Simulation summary

r2SCAN meta-GGA predicts that Mn2Co4RhGa8 (P4/mmm) has a computed VBM–CBM gap of 0.00 eV. optB86b-vdW predicts that AsTeSe (Pm) has a computed VBM–CBM gap of 0.00 eV. r2SCAN+U+rVV10 predicts that Bi2NiHfO6 (P21/c) has a computed VBM–CBM gap of 3.05 eV. r2SCAN meta-GGA predicts that TiTa3Mn8 (P3m1) has a computed VBM–CBM gap of 0.00 eV. HSE06 hybrid DFT gives CsClO4 (cesium perchlorate) (I4_1/amd) a computed VBM–CBM gap of 7.70 eV. HSE06 hybrid DFT gives GeSe2S (Pna2_1) a computed VBM–CBM gap of 2.52 eV. vdW-DF-cx predicts that HfGeS3 (Pnma) has a computed VBM–CBM gap of 0.94 eV. HSE06 hybrid DFT gives GaCuCs5Sb3 (R3m) a computed VBM–CBM gap of 1.08 eV. r2SCAN meta-GGA gives MoTi2N4 (C2/m) a computed VBM–CBM gap of 0.00 eV. r2SCAN+rVV10 predicts that Mg5P2Te2 (R-3m) has a computed VBM–CBM gap of 1.05 eV. HSE06 hybrid DFT predicts that NaTcO5As (C2/c) has a computed VBM–CBM gap of 2.58 eV. HSE06 hybrid DFT predicts that Li2InAlTe4 (I-4) has a computed VBM–CBM gap of 2.58 eV. r2SCAN+rVV10 predicts that Sc2GeSe5 (P1) has a computed VBM–CBM gap of 0.91 eV. r2SCAN+rVV10 gives InCuBiSe4 (P-3m1) a computed VBM–CBM gap of 0.00 eV. r2SCAN+rVV10 gives Sb2SiTe5 (C2/c) a computed VBM–CBM gap of 0.00 eV. an optimally tuned hybrid with spin-orbit coupling gives SnK2Te3 (Cmce) a computed VBM–CBM gap of 1.99 eV. r2SCAN meta-GGA predicts that AlNbZr (P6mm) (no spin) has a computed VBM–CBM gap of 0.00 eV. r2SCAN meta-GGA gives MoMgBaO5 (P-1) a computed VBM–CBM gap of 1.49 eV. HSE06 hybrid DFT predicts that Rh2Mg3H12 (P-3) has a computed VBM–CBM gap of 3.30 eV. HSE06 hybrid DFT predicts that Bi2CoO4 (Fddd) has a computed VBM–CBM gap of 1.84 eV. r2SCAN meta-GGA gives HfN (hafnium nitride) (P6_3/mmc) a computed VBM–CBM gap of 0.00 eV. Experimentally, HfN (Fm-3m) has a band gap of 0 eV (a metal, no gap). HSE06 hybrid DFT gives Ta2SnSrO7 (Ima2) a computed VBM–CBM gap of 1.48 eV. r2SCAN+rVV10 gives Sn3S5 (Cc) a computed VBM–CBM gap of 1.17 eV. r2SCAN meta-GGA predicts that Ga2CrV4Ti (R3m) has a computed VBM–CBM gap of 0.36 eV. r2SCAN+rVV10 predicts that Pb3Se4 (P2) has a computed VBM–CBM gap of 0.63 eV. r2SCAN+rVV10 predicts that Sb2SiS5 (P21/c) has a computed VBM–CBM gap of 2.22 eV. HSE06 hybrid DFT predicts that NaK6CsGe4Si4 (Pbca) has a computed VBM–CBM gap of 2.24 eV. r2SCAN meta-GGA gives In2NiMg8 (Immm) a computed VBM–CBM gap of 0.00 eV. r2SCAN meta-GGA predicts that MgSc4Si2 (P4/nmm) has a computed VBM–CBM gap of 0.00 eV. GW (G0W0@HSE06) gives Na3ClO6 (P-42m) a computed VBM–CBM gap of 5.22 eV. HSE06 hybrid DFT predicts that MgScHfTiO6 (R3) has a computed VBM–CBM gap of 2.63 eV. HSE06 hybrid DFT gives OsCs3O4 (I4/mmm) a computed VBM–CBM gap of 1.59 eV.